Calculated properties

Q: What does HSE06+D3 give for BCl [P4_2/nmc] (at 0.5 GPa)?
A: The lattice constant a is 8.085 Å, the lattice constant c is 5.409 Å, the density is 1.738 g/cm³, the mean distance to the nearest neighbour is 1.696 Å, the shortest distance from B to its first shell of neighbours is 1.679 Å and the longest distance from B to its first shell of neighbours is 1.712 Å.
Experiment gives BCl (P42/nmc) at ambient pressure a = 8.09, c = 5.45 Å (single crystal, single-crystal X-ray diffraction) and a density of 1.724 g/cm³ (single crystal, X-ray density, single-crystal X-ray diffraction).

Task: estimate the r2SCAN result for TlAuI2 [C2/m] (+1% uniaxial strain along [001]) (remark: doubtful: two programs disagree under PBEsol).
Answer: lattice constant a 9.320 Å

Task: estimate the r2SCAN result for ordered Mg0.5Zn0.5O [Cmmm] (at 4.5 GPa).
Answer: lattice constant a 7.647 Å, lattice constant b 7.650 Å, lattice constant c 3.264 Å, density 4.233 g/cm³, mean distance to the nearest neighbour 1.925 Å and shortest distance from Zn to its first shell of neighbours 1.935 Å

Q: What does r2SCAN give for Zn6S3SeTe2 [P3m1]?
A: The lattice constant a is 4.019 Å, the lattice constant c is 19.70 Å, the density is 4.956 g/cm³ and the mean distance to the nearest neighbour is 2.417 Å.

Task: estimate the HSE06 result for RbCl2F [P4/mmm].
Answer: lattice constant a 3.992 Å, lattice constant c 7.008 Å, density 2.608 g/cm³, mean distance to the nearest neighbour 2.342 Å, shortest distance from Cl to its first shell of neighbours 2.028 Å and longest distance from Cl to its first shell of neighbours 2.028 Å

Q: What does r2SCAN give for monoclinic AlNbO4 [C2/m] (+3% uniaxial strain along [010])?
A: The lattice constant a is 12.00 Å, the lattice constant b is 3.879 Å, the lattice constant c is 6.444 Å, the density is 4.265 g/cm³, the mean distance to the nearest neighbour is 1.858 Å and the longest distance from O to its first shell of neighbours is 2.146 Å.
In the lab, AlNbO4 (C2/m) shows a = 12.156, b = 3.735, c = 6.489 Å (X-ray powder diffraction, on the paper's own axes).

Q: What does r2SCAN give for ordered Sc0.5Al0.5N [R-3m] (at 12 GPa)?
A: The lattice constant a is 2.993 Å, the lattice constant c is 14.55 Å, the density is 4.411 g/cm³, the mean distance to the nearest neighbour is 2.083 Å, the shortest distance from N to its first shell of neighbours is 2.052 Å and the longest distance from N to its first shell of neighbours is 2.173 Å.

Q: What does r2SCAN give for θ-Al2Cu?
A: The lattice constant a is 5.992 Å, the lattice constant c is 4.813 Å, the density is 4.517 g/cm³ and the mean distance to the nearest neighbour is 2.505 Å.
As measured, it has a = 6.063, c = 4.872 Å (CuAl2 type (tI12)) and a density of 4.34 g/cm³ (θ, tetragonal).

Task: estimate the r2SCAN result for ordered RuAl0.75In2.25 [P1] (-1.2% biaxial strain in the (001) plane).
Answer: lattice constant a 6.850 Å, lattice constant b 6.884 Å, lattice constant c 7.035 Å, density 7.612 g/cm³, mean distance to the nearest neighbour 2.593 Å and shortest distance from In to its first shell of neighbours 2.604 Å

Q: What does r2SCAN give for ScInBiO2 [I4mm] (-2.4% biaxial strain in the (001) plane)?
A: The lattice constant a is 3.642 Å, the lattice constant c is 13.31 Å, the density is 7.535 g/cm³, the mean distance to the nearest neighbour is 2.324 Å, the shortest distance from Bi to its first shell of neighbours is 3.318 Å and the longest distance from Bi to its first shell of neighbours is 3.804 Å.

Task: estimate the r2SCAN result for Zn3HgW2O8 [P1] (-2.4% uniaxial strain along [001]).
Answer: lattice constant a 4.814 Å, lattice constant b 6.737 Å, lattice constant c 6.817 Å, density 7.674 g/cm³, mean distance to the nearest neighbour 1.898 Å and shortest distance from Hg to its first shell of neighbours 2.364 Å

Task: estimate the r²SCAN+D3(BJ) result for Hf2TiS2Se4 [P3m1] (-3% biaxial strain in the (0001) plane).
Answer: lattice constant a 3.536 Å, lattice constant c 18.37 Å, density 6.551 g/cm³, mean distance to the nearest neighbour 2.563 Å, shortest distance from S to its first shell of neighbours 2.519 Å and longest distance from S to its first shell of neighbours 2.521 Å

Task: estimate the r2SCAN result for Ca2Pd3In [R-3m].
Answer: lattice constant a 5.711 Å, lattice constant c 12.91 Å, density 7.027 g/cm³ and mean distance to the nearest neighbour 2.852 Å

Task: estimate the r2SCAN result for MgCo2P2 [I4/mmm].
Answer: lattice constant a 3.727 Å, lattice constant c 9.014 Å, density 5.413 g/cm³ and mean distance to the nearest neighbour 2.325 Å

Task: estimate the r2SCAN result for TaZnAl2 [I4/mmm].
Answer: lattice constant a 3.810 Å, lattice constant c 8.602 Å, density 7.987 g/cm³ and mean distance to the nearest neighbour 2.694 Å

Task: estimate the r2SCAN result for ordered CdSe0.5Te0.5 [R3m] (-2% uniaxial strain along [0001]).
Answer: lattice constant a 4.517 Å, lattice constant c 21.56 Å, density 5.641 g/cm³, mean distance to the nearest neighbour 2.696 Å, shortest distance from Se to its first shell of neighbours 2.643 Å and longest distance from Se to its first shell of neighbours 2.707 Å

Task: estimate the PBEsol result for BaO2 [Cmcm] (remark: doubtful).
Answer: lattice constant a 5.994 Å and lattice constant b 7.720 Å

Q: What does r2SCAN give for LaCuS2 [P3m1]?
A: The lattice constant a is 4.104 Å, the lattice constant c is 6.239 Å, the density is 4.863 g/cm³, the mean distance to the nearest neighbour is 2.460 Å, the shortest distance from Cu to its first shell of neighbours is 2.284 Å and the longest distance from Cu to its first shell of neighbours is 2.464 Å.
Experiment gives LaCuS2 (monoclinic, P21/c) a density of 5.3 g/cm³ (single crystal, X-ray density).

Q: What does r2SCAN give for Hf2GaN [R3m]?
A: The lattice constant a is 3.190 Å, the lattice constant c is 21.01 Å, the density is 11.85 g/cm³, the mean distance to the nearest neighbour is 2.395 Å, the shortest distance from Hf to its first shell of neighbours is 2.221 Å and the longest distance from Hf to its first shell of neighbours is 2.258 Å.

Task: estimate the r2SCAN result for Y2Ag2Sn [P2/m].
Answer: lattice constant a 4.525 Å, lattice constant b 3.586 Å, lattice constant c 7.637 Å, density 7.188 g/cm³, mean distance to the nearest neighbour 2.905 Å and mean distance from Ag to its 9 nearest neighbours 3.009 Å

Q: What does rVV10 give for NiCoS2 [P-4m2]?
A: The lattice constant a is 3.689 Å, the lattice constant c is 4.895 Å, the density is 4.531 g/cm³ and the mean distance to the nearest neighbour is 2.232 Å.

Q: What does r2SCAN give for Mg2AgGaTe4 [I-42m]?
A: The lattice constant a is 6.429 Å, the lattice constant c is 12.46 Å, the density is 4.750 g/cm³ and the mean distance to the nearest neighbour is 2.698 Å.

Task: estimate the r2SCAN result for chalcopyrite MgSiP2 [I-42d] (at 0.5 GPa).
Answer: lattice constant a 5.705 Å, lattice constant c 10.15 Å, density 2.299 g/cm³, mean distance to the nearest neighbour 2.318 Å, shortest distance from Mg to its first shell of neighbours 2.536 Å and longest distance from Mg to its first shell of neighbours 2.536 Å
When MgSiP2 (I-42d) at ambient pressure is measured, a = 5.72, c = 10.11 Å. When MgSiP2 (chalcopyrite, I-42d) at ambient pressure is measured, the density is 2.296 g/cm³ (X-ray).

Q: What does r2SCAN give for Mo [Im-3m] (+0.8% biaxial strain in the (111) plane)?
A: The lattice constant a is 3.159 Å, the density is 10.11 g/cm³, the mean distance to the nearest neighbour is 2.708 Å, the shortest distance from Mo to its first shell of neighbours is 2.708 Å, the longest distance from Mo to its first shell of neighbours is 2.745 Å and the strain normal to the (111) plane is -0.715 %.
When unstrained Mo (Im-3m) is measured, a = 3.147 Å (powder, 298 K, X-ray diffraction) and the density is 10.1 g/cm³ (293 K).